{"formula": "TiPt2S3Se3", "sg": "P3m1", "case": "-3% biaxial strain in the (0001) plane", "xc": "r2SCAN+D3(BJ)", "V/N [Å³ per atom]": 20.1}
{"formula": "trigonal LiBaZnF₆", "sg": "P312, no. 149", "xc": "mBEEF", "E_f [eV per atom]": -2.93}
{"formula": "orthorhombic HfSi₂GeO₈", "sg": "Cmmm, no. 65", "xc": "LDA", "V/N [Å³ per atom]": 9.2}
{"formula": "triclinic La₃AuS₆", "sg": "P-1, no. 2", "case": "-3.6% biaxial strain in the (001) plane", "xc": "PBEsol", "remark": "without LO-TO splitting", "top zone-centre optical mode [cm-1]": 359}
{"formula": "TiZr4", "sg": "I4/m", "xc": "r²SCAN", "volumetric mass density [g cm⁻³]": 6.204, "average nearest-neighbour interatomic distance [Å]": 3.094, "a-axis length [Å]": 7.081, "unit-cell edge length c [Å]": 4.407, "mean distance between the titanium site and the 12 closest atoms [Å]": 3.133}
{"formula": "cubic Ta₂WRu", "sg": "Fm-3m, no. 225", "xc": "PBEsol", "unscreened plasma energy averaged over polarisation directions [eV]": 3.994, "ρ_0λ averaged over transport directions [10⁻¹⁶ Ω m²]": 20.11}
{"formula": "Ca2Cu4Te3Se", "sg": "Cm", "case": "at 6 GPa", "xc": "r²SCAN", "remark": "without LO-TO splitting", "top zone-centre optical mode [cm-1]": 237}
{"formula": "trigonal In₃NAs₂", "sg": "P3m1, no. 156", "case": "-2% biaxial strain in the (10-10) plane", "xc": "PBEsol", "frequency of the lowest Γ-point optical mode (negative values denote imaginary frequencies) [cm-1]": 29.82}
{"formula": "orthorhombic La₃In₂", "sg": "Immm, no. 71", "xc": "rev-vdW-DF2", "remark": "doubtful: it includes the strain energy of another functional's geometry", "E_f [eV per atom]": -0.43}
{"formula": "hexagonal Mg₃ZnO₄", "sg": "P-6m2, no. 187", "xc": "revTPSS", "V/N [Å³ per atom]": 11.2}
{"formula": "trigonal MgSnSeO₆", "sg": "P312, no. 149", "xc": "SevenNet-0+D3(BJ) (machine-learned potential)", "bulk modulus B_0 [GPa]": 127}
{"formula": "MoF3", "sg": "R-3c", "xc": "HSE06", "remark": "not the ground state", "E_f [eV per atom]": -2.54}
{"formula": "tetragonal AgIn₂PSe₂", "sg": "I-4m2, no. 119", "case": "-0.5% biaxial strain in the (001) plane", "xc": "PET-MAD-S 1.6 (machine-learned potential)", "V/N [Å³ per atom]": 27.1}
{"formula": "tetragonal Mn₂GeSe₄", "sg": "I-42m, no. 121", "xc": "r²SCAN", "remark": "doubtful: it relaxed to a cell whose proportions differ from the given one's by over 8%", "bulk modulus B_0 [GPa]": 31}
{"formula": "monoclinic CaGa₃Ge", "sg": "Cm, no. 8", "xc": "PBEsol", "electronic DOS in a window of about ±0.2 eV centered on the Fermi energy [states/eV per atom]": 0.283, "unscreened plasma energy averaged over polarisation directions [eV]": 4.768, "ρ_0λ averaged over transport directions [10⁻¹⁶ Ω m²]": 18.96}
{"formula": "tetragonal PtZn₂Ga", "sg": "P4/mmm, no. 123", "xc": "vdW-DF3-opt1", "remark": "doubtful", "mean magnitude of the group velocity on the Fermi surface [10⁵ m/s]": 9.769}
{"formula": "monoclinic Y₃In₃Bi₂O₁₄", "sg": "C2, no. 5", "xc": "PBEsol", "V/N [Å³ per atom]": 13.3}
{"formula": "InGaSSe", "sg": "Cm", "xc": "HSE06+D3(BJ)", "calculated lowest direct bandgap [eV]": 1.252}
{"formula": "tetragonal LaRh₂Si₂P", "sg": "I4/mmm, no. 139", "xc": "LDA", "E_f [eV per atom]": -0.89}
{"formula": "rhombohedral MgBe₄S₂Se₃", "sg": "R3m, no. 160", "xc": "PBEsol", "remark": "without LO-TO splitting", "top zone-centre optical mode [cm-1]": 614}
{"formula": "K2GeClBr3", "sg": "Immm", "xc": "WC", "calculated lowest direct bandgap [eV]": 1.184}
{"formula": "tetragonal LuAgF₄", "sg": "P4/mmm, no. 123", "xc": "PET-MAD-S 1.6 (machine-learned potential)", "remark": "without LO-TO splitting", "top zone-centre optical mode [cm-1]": 431}
{"formula": "monoclinic W₄S₇Se", "sg": "Cm, no. 8", "xc": "LDA", "calculated lowest direct bandgap [eV]": 1.513}
{"formula": "hexagonal yttrium disilicide", "case": "+3.6% uniaxial strain along [1-100]", "observed": "unstrained YSi2 (P6/mmm): volume 17.71 Å³/atom (diffraction)", "xc": "PBEsol", "V/N [Å³ per atom]": 18.6}
{"formula": "rhombohedral cadmium(II) selenide", "sg": "R3m, no. 160", "case": "-1% uniaxial strain along [1-100]", "observed": "unstrained CdSe (P63mc): volume 28.05 Å³/atom (diffraction)", "xc": "PET-MAD-S 1.6 (machine-learned potential)", "V/N [Å³ per atom]": 28.8}
{"formula": "cubic MgHfAuZn", "sg": "F-43m, no. 216", "xc": "PBEsol+SOC", "E_f [eV per atom]": -0.41}
{"formula": "tetragonal YGaAs₂", "sg": "P-4m2, no. 115", "xc": "PET-MAD-S 1.6 (machine-learned potential)", "frequency of the lowest Γ-point optical mode (negative values denote imaginary frequencies) [cm-1]": 42.56}
{"formula": "Al2S2IBr", "sg": "P1", "xc": "PET-OMat-S+D3(BJ) (machine-learned potential)", "highest Gamma-point phonon wavenumber of the calculated cell [cm-1]": 480.5}
{"formula": "tetragonal Rh₂PdSn", "sg": "I4/mmm, no. 139", "xc": "LDA", "electronic DOS in a window of about ±0.2 eV centered on the Fermi energy [states/eV per atom]": 1.265, "mean magnitude of the group velocity on the Fermi surface [10⁵ m/s]": 2.655}
{"formula": "orthorhombic Nb₂MoAl₉", "sg": "Fmmm, no. 69", "xc": "HSE06", "V/N [Å³ per atom]": 15.4}
{"formula": "monoclinic lithium fluorosulfate", "sg": "C2/m, no. 12", "case": "+1.5% biaxial strain in the (001) plane", "xc": "DD-RSH-CAM", "calculated VBM–CBM gap [eV]": 12.04}
{"formula": "tetragonal AgCuHgSnS₄", "sg": "I-4, no. 82", "xc": "vdW-DF2", "V/N [Å³ per atom]": 25.9}